First-principles data

- Mg₆SSe₅ [C2/m]: DFT-PBEsol V/N 20 Å³ per atom
- In2Si2O7 [C2/m], -1.6% uniaxial strain along [010]: optB86b-vdW V/N 12 Å³ per atom; vs measured: unstrained In2Si2O7 (C2/m): volume 11.89 Å³/atom (300 K, diffraction)
- SrLaZnIn [F4̄3m]: sX-LDA V/N 30 Å³ per atom
- NbSi₄GeC₄ [Cm]: DFT-PBEsol V/N 13 Å³ per atom
- NiIr₂ [P3̄m1]: PET-OMat-S (machine-learned potential) V/N 13 Å³ per atom
- CsLi2Sb [R-3m]: AM05 V/N 32 Å³ per atom
- In4GaBP6 [C222]: DFT-r2SCAN V/N 22 Å³ per atom
- Pb₃Si₂C₃ [Fmm2]: DFT-r2SCAN V/N 20 Å³ per atom
- NaIn₂Cl₃ [Immm]: r2SCAN+rVV10 V/N 27 Å³ per atom
- Zr₂VB₄ [Immm], under biaxial strain of +1.2% in the (001) plane: DFT-r2SCAN V/N 11 Å³ per atom
- cubic iron(II,III) oxide, at 20 GPa: DFT-r2SCAN V/N 10 Å³ per atom; vs measured: Fe3O4 (Fd-3m) at ambient pressure: volume 10.56 Å³/atom (diffraction)
- K2SeO4 [I4/mmm]: DFT-HSE06 V/N 14 Å³ per atom; vs measured: K2SeO4 (Pnma): volume 17.19 Å³/atom (diffraction)
- LaPt2ZnAg [F222]: optPBE-vdW V/N 21 Å³ per atom
- MgWS₄ [P2/c], under biaxial strain of -3% in the (100) plane: DFT-r2SCAN V/N 20 Å³ per atom
- ZrTiWSi6 [P2]: AM05 V/N 14 Å³ per atom
- YPd₂As₂ [P3̄m1]: DFT-PBEsol V/N 19 Å³ per atom